Calculated properties

- MnCoPdNi (110) surface (Pmm2), 4.3 Å slab: AM05 work function 4.70 eV
- ScHf₂C₃ (P-3m1): PBEsol volume 12.3 Å³ per atom
- HfZrO₄ (010) surface (Pc), 15.0 Å slab: HSE06@PBE electron affinity 2.84 eV
- Li₂BaSi (Pmmn): PBE volume 24.9 Å³ per atom [lab value: volume 25.00 Å³/atom (diffraction)]
- Ta₂O₅ (010) surface (Pmmn), 13.1 Å slab: PBEsol ionization potential 5.71 eV
- LuOs₃B₂ (P6/mmm), substitutional platinum impurity at the osmium site (Pt_Os), 1 of 18 replaced: PBE density of states within about 0.4 eV of the Fermi level 0.540 states/eV per atom
- PbSnO2 (P4/nmm): PBE0@PBE calculated band gap 1.67 eV
- NbWTe4 (P-6m2): BLYP (remark: doubtful: the average over energy may be far from the value at the Fermi level itself, and can even change the other way) density of states within about 0.4 eV of the Fermi level 0.470 states/eV per atom